First-principles data

With PET-OMat-S (machine-learned potential), we obtain for Al3Cu [R-3m] a formation energy of -0.07 eV atom⁻¹. With PBE, we obtain for Co3LuPt2Sb [R-3m] a formation energy of -0.45 eV atom⁻¹. Calculations on AlAs2In2N [P3m1] with PBE yield a formation energy of -0.16 eV atom⁻¹. Calculations on ordered Cs0.5Rb0.5Cl0.5I0.5 [R3m] with PBE yield a formation energy of -1.80 eV atom⁻¹. Calculations on Bi2Mo3Zr3 [R32] with r2SCAN (remark: doubtful: it includes the strain energy of another functional's geometry) yield a formation energy of 0.02 eV atom⁻¹. Calculations on N2TaZr [P-6] with PBE (remark: doubtful: it includes the strain energy of another functional's geometry) yield a formation energy of -1.36 eV atom⁻¹. Experimentally, AlPt3 (P4/mbm) has a formation enthalpy of -280 kJ/mol (quoted from the de Boer 1988 and Pretorius 1991 compilations). With PBEsol, we obtain for cubic AlPt3 a formation energy of -0.69 eV atom⁻¹. Calculations on ordered AlP0.25As0.5Sb0.25 [Cm] with PBE (remark: doubtful: it includes the strain energy of another functional's geometry) yield a formation energy of -0.40 eV atom⁻¹.